First-principles data

compound  space group  case  functional  remark  result  observed
VO2F  P4/n  -  r2SCAN+rVV10  -  theoretical smallest direct gap 2.04 eV  -
LiLa2FeO6  R-3  -  HSE06+D3  -  E_f -2.7 eV atom⁻¹  -
SmZnAsO  R-3m  start: r²SCAN  GW (G0W0 from r2SCAN)  4f levels left out  theoretical energy band gap 1.8 eV  SmZnAsO (P4/nmm): band gap 1.9 eV (optical)
ordered LaSe0.5S0.5  R-3m  -  r²SCAN  -  volume per atom 27 Å³/atom  -
Cu2In3  I4/mmm  -  r2SCAN+rVV10  -  volumetric mass density 7.87 g/cm3; energy relative to competing phases 167 meV/atom; E_coh per atom 3.14 eV atom⁻¹; DOS at the Fermi level 0.39 per eV per atom  -
Li3Rh4AgCd4Sn4(1 1 0) slab  P-43m  -  r²SCAN  on the LiRh2AgCd2Sn2 side of (110), nearest to Rh  kinetic barrier to dissociative adsorption of H2 gas with the r2SCAN meta-GGA 0.07 eV  -
ordered K0.5Na0.5Ba2IrO6  P-1  -  r²SCAN  -  E_f -1.9 eV atom⁻¹  -
UPtGe  R3m  -  r²SCAN  the magnetic order is undecided  highest magnetic moment on any atom 1.91 μ_B; saturation magnetization 0.35 T; energy advantage of parallel spin alignment over the best alternative arrangement 4 meV per magnetic atom  -
MoF3  Pm-3m  -  r2SCAN+U+rVV10  -  volume per atom 17 Å³/atom  volume 14.81 Å³/atom (diffraction)
SrCa2Cu2ZnSi3  Cmcm  -  LDA  -  E_f -0.4 eV atom⁻¹  -
Ag2Te2O7  Imma  -  HSE06  -  theoretical smallest direct gap 0.70 eV; theoretical E_g (with SOC) 0.65 eV  -
LiCu7Mo3O16(ClO4)  Pm  -  HSE06  -  volume per atom 13 Å³/atom  -